Al₃BN₄ (No. 215) / HSE / calculated electronic band gap: 4.64 eV
B₆TaW₂ (No. 166), uniaxial strain ∥ [112̄0]: -1.5% / HISS / calculated electronic band gap: 0.00 eV
NbCd3 (Pm-3m) / LDA+SOC / calculated electronic band gap: 0.00 eV
GeO₄Zr (No. 65), (001)-plane biaxial strain: +1.5% / WC / calculated electronic band gap: 1.34 eV
LaH2I (R-3m), +4.5% shear strain between [11-20] and [1-100] / HISS / calculated electronic band gap: 3.42 eV
GeMo₂N (No. 194) / DFT-LDA / calculated electronic band gap: 0.00 eV
corundum V2O3 (R-3c), +2% biaxial strain in the (11-20) plane, other dimensions held / PBEsol+DMFT / calculated electronic band gap: 0.00 eV [experiment: unstrained V2O3 (C2/c): band gap 0.6 eV (at an unstated temperature)]
Ga₃I₃SeTe₂Zn₃ (No. 157), at the lattice parameters of Hg₃Ga₃Te₂SeI₃ / HSE06+D3 / calculated electronic band gap: 1.88 eV
F₆FeLa (No. 225), (110)-plane biaxial strain: -0.8% / HSE / calculated electronic band gap: 5.18 eV
Al3InGa2As2P4 (C2) / GGA-PBEsol / calculated electronic band gap: 1.38 eV
Al₂O₄Sr (No. 62) / DD-r²SCANH / calculated electronic band gap: 7.79 eV [experiment: Al2O4Sr (P21): band gap 6.5 eV]
Hf₂Nb₃S₁₂V₃ (No. 1) / DFT-LDA / calculated electronic band gap: 0.45 eV
MgZnPb2Br8 (C2/m) / OFR2 / calculated electronic band gap: 2.79 eV
AsGa₃NP (No. 156), at p = 10 GPa / HSE / calculated electronic band gap: 0.00 eV
ordered Cd₀.₅Hg₀.₅S₀.₅Te₀.₅ (No. 160), (101̄0)-plane biaxial strain: -2.4% / TM / calculated electronic band gap: 0.00 eV
Al₃Pd₂Y (No. 191) / r²SCAN / calculated electronic band gap: 0.00 eV
ordered BiSI₀.₇₅Cl₀.₂₅ (No. 8) / HSE06+D3(BJ) / calculated electronic band gap: 2.18 eV
fergusonite LaNbO₄ (No. 15), (001)-plane biaxial strain: -2.4% / HSE / calculated electronic band gap: 5.18 eV [experiment: unstrained LaNbO4 (monoclinic fergusonite, C2/c): band gap 4.35 eV (powder, UV-vis diffuse reflectance)]
CdPbS₃Sn (No. 156) / CAM-B3LYP (remark: doubtful: it relaxed to a cell whose proportions differ from the given one's by over 8%) / calculated electronic band gap: 3.87 eV
Ba₃O₇Ti₂ (No. 139) / HSE / calculated electronic band gap: 3.42 eV
KCaBr3 (Cmcm) / HSE / calculated electronic band gap: 5.62 eV
PbCO2Cl (C2/m), +2% biaxial strain in the (010) plane, other dimensions held / GGA-PBEsol / calculated electronic band gap: 2.83 eV
CaPb3Ga4O10 (P1) / CAM-B3LYP / calculated electronic band gap: 5.49 eV
LuTaSe4 (P2/c) / DD-r²SCANH / calculated electronic band gap: 1.23 eV